{"formula": "triclinic Mg3Y2CuAu", "sg": "No. 1", "xc": "SevenNet-l3i5 (machine-learned potential)", "transverse elastic wave velocity in the polycrystal [km/s]": 1.740, "elastic Debye temperature θD [K]": 203.0}
{"formula": "Pb2CdSeTe2", "sg": "I4/mmm", "xc": "DFT-PBEsol", "lowest zone-centre optic mode frequency (negative when imaginary) [1/cm]": -72.29}
{"formula": "cubic Ba2WTiO6", "sg": "No. 225", "xc": "DFT-HSE06", "V/N [Å3/atom]": 13}
{"formula": "orthorhombic ordered InP0.25As0.25Sb0.5", "sg": "No. 39", "xc": "r²SCANh", "computed E_gap [eV]": 0.5}
{"formula": "hexagonal MnAl6Ge2", "sg": "No. 189", "xc": "DFT (LDA)", "V/N [Å3/atom]": 15}
{"formula": "rhombohedral PbCd3Te4", "sg": "No. 160", "case": "on the lattice of PbZn3Te4", "xc": "DFT-HSE06", "computed direct band gap [eV]": 2.008}
{"formula": "orthorhombic YBiO2Se", "sg": "No. 63", "case": "+1.2% biaxial strain in the (100) plane", "xc": "M06-SX", "computed direct band gap [eV]": 2.971}
{"formula": "rhombohedral In4Al2P3Sb2As", "sg": "No. 146", "case": "-2.25% biaxial strain in the (10-10) plane", "xc": "PET-OMat-S+D3(BJ) (machine-learned potential)", "elastic strain energy [meV/atom]": 8.484, "average of the two in-plane principal stresses (tension taken as positive) [GPa]": -2.205}
{"formula": "tetragonal Ga2Al4P3Sb3", "sg": "No. 115", "case": "-1.2% biaxial strain in the (001) plane", "xc": "rMGGAC", "remark": "doubtful", "CBM effective mass [m0]": 0.29}
{"formula": "orthorhombic Co7Ag", "sg": "No. 42", "case": "+2% biaxial strain in the (001) plane", "xc": "MACE-MPA-0 (machine-learned potential)", "V/N [Å3/atom]": 12}
{"formula": "triclinic C6H16O14", "sg": "No. 2", "xc": "rVV10", "V/N [Å3/atom]": 7, "experimental value": "volume 7.50 Å³/atom (295 K, diffraction)"}
{"formula": "rhombohedral Cd2CrAl3O8", "sg": "No. 166", "case": "+1.12% shear strain between [11-20] and [0001]", "xc": "DFT-r2SCAN", "largest local magnetic moment (spin contribution) [Bohr magnetons]": 2.902, "elastic strain energy [meV/atom]": 0.250, "stress in shear [GPa]": 0.676}
{"formula": "orthorhombic Ga4Al3Sb3As4", "sg": "No. 44", "xc": "SevenNet-0 (machine-learned potential)", "elastic Debye temperature θD [K]": 234.0}
{"formula": "tetragonal Ti3Ga", "sg": "No. 139", "xc": "LAK", "computed E_gap [eV]": 0.0}
{"formula": "rhombohedral HfTi2Cr2N5", "sg": "No. 166", "xc": "HSEsol", "remark": "not the ground state", "magnetic moment per atom [Bohr magnetons per atom]": 0.4}
{"formula": "tetragonal Nb4W5", "sg": "No. 139", "case": "+2.4% uniaxial strain along [110]", "xc": "vdW-DF-C09", "average DOS within approximately ±0.2 eV of the Fermi level [states/eV per atom]": 0.575}
{"formula": "cubic HfBi", "sg": "No. 198", "xc": "DFT-HSE06", "formation energy per atom [eV/atom]": -0.3}
{"formula": "NiFe", "sg": "P42/mmc", "case": "started as P42/mmc", "xc": "SevenNet-l3i5 (machine-learned potential)", "formation energy per atom [eV/atom]": -0.1}
{"formula": "Na3Mn2BiO6", "sg": "C2/m", "case": "at 15 GPa", "xc": "DFT-HSE06", "computed direct band gap [eV]": 2.439, "largest local magnetic moment (spin contribution) [Bohr magnetons]": 3.691}
{"formula": "tetragonal La2Ir3GaSi4", "sg": "No. 115", "xc": "PET-MAD-S 1.6 (machine-learned potential)", "lowest zone-centre optic mode frequency (negative when imaginary) [1/cm]": -44.38}
{"formula": "rhombohedral UAu2Sn", "sg": "No. 166", "case": "+2.25% uniaxial strain along [1-100]", "xc": "DFT-PBEsol", "magnetic moment per atom [Bohr magnetons per atom]": 0.0}
{"formula": "ZrPdNiAl", "sg": "P-6m2", "xc": "PET-OMat-S (machine-learned potential)", "remark": "without LO-TO splitting", "highest-frequency Γ mode without LO–TO splitting [1/cm]": 325}
{"formula": "rhombohedral ScCo2TaO6", "sg": "No. 146", "xc": "DFT-PBEsol", "Poisson's ratio from the Hill-averaged bulk and shear moduli": 0.343, "polycrystalline P-wave velocity [km/s]": 6.240, "transverse elastic wave velocity in the polycrystal [km/s]": 3.048, "elastic Debye temperature θD [K]": 468.6}
{"formula": "orthorhombic Ca3Mg", "sg": "No. 63", "case": "+1.5% uniaxial strain along [001]", "xc": "DFT-r2SCAN", "remark": "doubtful", "elastic strain energy [meV/atom]": 0.607}